Calculated properties

When the V_{Mg}⁰ defect in periclase (magnesia) (calculated in a cell of 32 atoms) is calculated with PBE0, the calculated gap between filled and empty levels is 0.000 eV, the net spin moment of the cell is 1.997 μB and the largest spin moment on one atom is 0.202 μB. We ran PET-OMAD-S (machine-learned potential) on silver gallium telluride (I4̄2d, #122) and found that its bulk modulus is 46 GPa. Experimentally, it has a bulk modulus of 41.21 GPa (powder). We ran PET-OMat-S (machine-learned potential) on Ni₄Co (C2/m, #12) (remark: without LO-TO splitting) and found that its highest zone-center phonon frequency is 279 cm-1. We ran GGA-PBEsol on the (100) surface of Ge2Si (Imma) (4.0 Å film, hydrogen-capped) and found that its surface energy relative to the bulk and H2 molecules is 0.284 J/m². We ran PET-OMat-S+D3(BJ) (machine-learned potential) on a 2D sheet of Sn₂HfSSe₅ (Cm, #8) (1-layer slab) and found that its formation energy is -0.60 eV/atom. When AlGa₃O₆ (Cm, #8) is calculated with GGA-PBEsol, the mean distance from Ga to its 4 nearest neighbours is 1.923 Å. When the omega-phase zirconium(0001) surface (11.5 Å thick film) is calculated with GGA-PBE, the mean distance to the nearest neighbour is 2.992 Å, the distance between the film's outermost nuclei is 9.085 Å and the shortest distance between two atoms is 2.912 Å. When the Nb_{W}⁰ defect (next to 3 S and 3 Se) in WNbS₃Se (P1, #1) (24-atom supercell, referenced to the pure elements) is calculated with vdW-DF-cx (remark: doubtful: it includes the strain energy of another functional's geometry), the formation energy is -0.92 eV. When the V_{O}⁰ defect in a sheet of niobium dioxide (+1% in-plane biaxial strain, 36-atom supercell) is calculated with r²SCAN (remark: doubtful), the density of states within about 0.4 eV of the Fermi level is 0.327 states/eV per atom. When the Al_{Sn} defect in SnHfSr₂O₆ (I4/m, #87) (1-in-4 replacement) is calculated with GGA-PBEsol, the calculated widest gap near the Fermi level is 4.304 eV and the calculated gap between filled and empty levels is 0.000 eV. We ran BLYP on the WCoP(010) surface (Pnma, #62) (7.4 Å thick film) and found that its density of states within about 0.2 eV of the Fermi level is 0.926 states/eV per atom. We ran PBEsol0 on Al₅P₂As₃ (R3m, #160) and found that its calculated widest gap near the Fermi level is 2.630 eV and its calculated gap between filled and empty levels is 2.630 eV. We ran LDA (VWN) on In substituting for Cd in CdO (Cmc21) (under +1% of biaxial strain in the (11-20) plane, 25% In) and found that its calculated gap between filled and empty levels is 0.000 eV. When the Te₅Se(100) surface (C2, #5) (17.5 Å thick film) is calculated with PW91, the electron affinity is 4.71 eV. We ran LDA on GaAlAs₂ (P4/mmm, #123) and found that its density of states within about 0.4 eV of the Fermi level is 0.438 states/eV per atom. When a (010) thin film of NiSi₂P₃ (thickness: approx. 11 Å, indexing: ordered cell, substitution: Sb for outermost P) is calculated with rev-vdW-DF2, the work function is 4.45 eV. When the Liᵢ⁰ defect in germanium(IV) nitride (P31c, #159) (Ge-rich limit, 28-atom supercell) is calculated with PET-MAD-S 1.6+D3(BJ) (machine-learned potential), the formation energy is -1.72 eV. When the AlGaInAs₃(112̄0) surface (P3m1, #156) (8.2 Å thick film) is calculated with LDA, the ionization energy is 5.21 eV. When the V_{Sn}⁰ defect in GeSiCSn (Pmn2₁, #31) (calculated in a cell of 32 atoms) is calculated with GGA-PBEsol (remark: doubtful), the net spin moment of the cell is 0.204 μB and the largest spin moment on one atom is 0.019 μB. We ran r²SCAN+rVV10 on the V_{Te}⁰ defect (next to 3 Sb) in GST124 (R3m, #160) (28-atom supercell, referenced to the pure elements) and found that its formation energy is 1.62 eV. We ran GGA-PBE on BiSbSn₂O₇ (Imma, #74) (remark: doubtful: the cell and its end members may not have kept one structure) and found that its energy of mixing from Bi2Sn2O7 and Sb2Sn2O7 in the Fd-3m structure is -1.332 meV/atom. We ran GGA-PBEsol on the (010) surface of TiSi (Cmmm) (8.4 Å film) and found that its density of states within about 0.2 eV of the Fermi level is 0.874 states/eV per atom. We ran PET-OMat-S (machine-learned potential) on InAgYNa (P4mm, #99) and found that its elastic constant C44 is 22.47 GPa, its Poisson's ratio (Hill average) is 0.247, its longitudinal speed of sound in a polycrystal is 2.522 km/s, its transverse speed of sound in a polycrystal is 1.461 km/s and its elastic Debye temperature is 164.1 K. When a sheet of Be2PI (R3m) (2 layers) is calculated with HSE (remark: doubtful), the ionization energy is 5.72 eV. We ran LDA on β-GaSe (P63/mmc) (remark: doubtful: it includes the strain energy of another functional's geometry) and found that its formation energy is -0.53 eV/atom. In the lab, GaSe (phase not stated) shows a formation enthalpy of -146.4 kJ/mol (298 K). We ran PET-OMat-S (machine-learned potential) on the V_{Ga}⁰ defect (6-fold site) in AlGaO₃ (R3m, #160) (40-atom supercell, referenced to the pure elements) and found that its formation energy is 8.23 eV. When C40 tungsten disilicide is calculated with GGA-PBEsol (remark: doubtful: it includes the strain energy of another functional's geometry), the formation energy is -0.38 eV/atom. Experiment gives WSi2 (I4/mmm) a formation enthalpy of -91.8 kJ/mol. We ran GW (G₀W₀@PBE) on 3R-MoS2 (R3m) and found that its calculated band gap is 1.20 eV. When the Ni₃Fe₂(100) surface (C2/m, #12) (3.6 Å thick film) is calculated with GGA-PBEsol, the mean distance to the nearest neighbour is 2.393 Å, the distance between the film's outermost nuclei is 2.231 Å and the shortest distance between two atoms is 2.379 Å. When the V_{W}⁰ defect in W₂TaN₃ (P6̄m2, #187) (calculated in a cell of 24 atoms) is calculated with TPSS, the density of states within about 0.4 eV of the Fermi level is 0.242 states/eV per atom. When the Ag₃Sb(100) surface (Pmmn, #59) (12.0 Å thick film) is calculated with GGA-PBE, the calculated band gap is 0.00 eV. As measured, bulk Ag3Sb (phase not stated) has a band gap of 0 eV (metallic, no gap). We ran LDA on the Al₃InAs₄(010) surface (Cm, #8) (10.2 Å thick film) and found that its calculated band gap is 0.80 eV.